ordered In0.75Al0.25As0.5Sb0.25P0.25 (space group Cm, no. 8)
functional: HISS+SOC
V/N: 27.3 Å^3/atom

HfMoC (space group Fmmm, no. 69)
functional: r2SCAN-L
V/N: 13.1 Å^3/atom

MoCuAl (space group Imma, no. 74)
functional: PBEsol
V/N: 13.3 Å^3/atom

PbCr2I6 (space group C2/m, no. 12)
functional: r2SCAN+rVV10
V/N: 36.3 Å^3/atom

SiS2 (space group Ibam, no. 72)
functional: r2SCAN
V/N: 24.6 Å^3/atom
measured: SiS2 (I-42d): volume 21.34 Å³/atom (diffraction)

ordered CsNa0.5Li0.5MnTe2 (space group C222, no. 21)
functional: PBEsol
remark: not the ground state
V/N: 32.3 Å^3/atom

TaNi6Ga (space group P-6m2, no. 187)
functional: PBEsol
V/N: 11.5 Å^3/atom

ordered Sn0.125Ge0.25Si0.625 (space group Pmm2, no. 25), -2.4% (100) biaxial strain
functional: LDA
V/N: 21.1 Å^3/atom

VRh (space group Cmmm, no. 65)
functional: PBEsol
V/N: 13.1 Å^3/atom
measured: VRh (P4/mmm): volume 13.58 Å³/atom (diffraction)

LaNi2Ga2 (space group I4/mmm, no. 139)
functional: PBEsol
V/N: 17.1 Å^3/atom

Mg4NbO5 (space group I4/m)
functional: r2SCAN
V/N: 9.9 Å^3/atom

WGe2 (space group I4/mmm)
functional: PBEsol
V/N: 14.9 Å^3/atom

ordered GaP0.2As0.4Sb0.4 (space group R3m, no. 160)
functional: PET-OMAD-S (machine-learned potential)
V/N: 24.4 Å^3/atom

MgCdZnO3 (space group Cm, no. 8)
functional: PBEsol
V/N: 13.1 Å^3/atom

LaY3GePTe2 (space group Pm, no. 6)
functional: PET-OMat-S (machine-learned potential)
V/N: 28.0 Å^3/atom

H6O2ICl (space group R3m, no. 160), -3% (0001) biaxial strain
functional: r2SCAN+D3(BJ)
V/N: 13.7 Å^3/atom

In4N2PSb (space group P3m1), -3% biaxial strain in the (0001) plane
functional: r2SCAN
V/N: 21.3 Å^3/atom

Ga2AlP2As (space group P3m1, no. 156), +3.6% (0001) biaxial strain
functional: GFN1-xTB (tight binding)
V/N: 23.5 Å^3/atom

Ga2Al2N3Sb (space group Cm)
functional: LDA
V/N: 14.8 Å^3/atom

Na2La4Ta2S11O (space group P1, no. 1)
functional: PBEsol
V/N: 21.9 Å^3/atom

Ag2HgSnS4 (space group I-42m, no. 121)
functional: PET-OMat-S (machine-learned potential)
V/N: 25.4 Å^3/atom

ordered ZnS0.5Se0.5 (space group P-4m2, no. 115), under an applied pressure of 1.5 GPa
functional: r2SCAN
V/N: 20.7 Å^3/atom

HPbSeCl (space group C2/m), +1.5% biaxial strain in the (001) plane
functional: r2SCAN+rVV10
V/N: 24.4 Å^3/atom

RhPI2 (space group P3m1, no. 156)
functional: MACE-MPA-0+D3(BJ) (machine-learned potential)
V/N: 26.0 Å^3/atom

Ba2Bi3 (space group Immm), -1% biaxial strain in the (001) plane
functional: r2SCAN
V/N: 38.8 Å^3/atom
measured: unstrained Ba2Bi3 (Immm): volume 38.43 Å³/atom (293 K, diffraction)

CaSb2ZrO6 (space group R3, no. 146)
functional: PBEsol
V/N: 15.9 Å^3/atom

Tl2PdF3Br (space group Amm2)
functional: HSE06
V/N: 23.9 Å^3/atom

AlNbO4 (space group F-43m, no. 216)
functional: PET-OMat-S (machine-learned potential)
V/N: 24.4 Å^3/atom

BeCd3Te3S (space group Cm, no. 8)
functional: AM05
V/N: 28.4 Å^3/atom

1T-HfTe2, under an applied pressure of 1 GPa
functional: LDA
V/N: 26.9 Å^3/atom

NaBiSTe (space group R3m)
functional: LDA
V/N: 26.8 Å^3/atom

A15 Nb3Sn (space group Pm-3n, no. 223)
functional: PBEsol
V/N: 18.2 Å^3/atom
measured: volume 18.64 Å³/atom (diffraction)